Rb₄HCl₂Br (space group P2/m, #10), neutral Rb vacancy (V_Rb) (next to 2 Br, 3 Cl and 1 H), 32-atom cell, from the pure elements by GGA-PBEsol → formation energy 3.3 eV
YAuIn (space group P6̄2m, #189) by r²SCAN → volume 23 Å³ per atom [measured: volume = 22.24 Å³/atom (diffraction)]
MgZrRhZn (space group F-43m), neutral Zn vacancy, 32-atom cell by r²SCAN → mean outward shift of the defect site's first shell of neighbours -0.088 Å, largest shift of a host atom 0.219 Å
Ca₃Pt₈In (space group R3m, #160), Zn substituting for In (Zn_In), 1 in 4 by GGA-PBEsol → substitution energy 0.6 eV